Simulation summary

- monoclinic Au5Ta (space group C2/m, #12), P = 6 GPa: EAM (force field) (remark: doubtful: it relaxed to a cell whose proportions differ from the given one's by over 8%) volume per atom 17 Å³ per atom
- cubic Mg3CaTe4 (space group P-43m, #215): r²SCAN volume per atom 36 Å³ per atom
- cubic PtNi4Hf (space group F-43m, #216): SevenNet-l3i5 (machine-learned potential) volume per atom 13 Å³ per atom
- orthorhombic AlCu2 (space group Cmmm, #65): r2SCAN+rVV10 volume per atom 12 Å³ per atom
- tetragonal AlZn2RbS4 (space group I-42m, #121): r²SCAN volume per atom 23 Å³ per atom
- Rh2PdZn3 (space group P4/mmm), at 12 GPa: BEEF-vdW volume per atom 13 Å³ per atom
- rhombohedral ordered Cd0.2Zn0.8S0.4Te0.6 (space group R3m, #160): HSE volume per atom 26 Å³ per atom
- rhombohedral AlB4N3P2 (space group R3m, #160), (0001) in-plane biaxial strain of -1%: r²SCAN volume per atom 9 Å³ per atom
- monoclinic AuTa5 (space group C2/m, #12): MS1 volume per atom 17 Å³ per atom
- monoclinic ordered Cs0.5Rb0.25K0.25F (space group P2/m, #10): optPBE-vdW volume per atom 25 Å³ per atom
- rhombohedral CaBa2B2O6 (space group R-3m, #166): r²SCAN volume per atom 14 Å³ per atom; vs lab value: CaBa2B2O6 (C2/m): volume = 13.76 Å³/atom (diffraction)
- trigonal Sn2CaSe3 (space group P-3m1, #164): r²SCAN volume per atom 27 Å³ per atom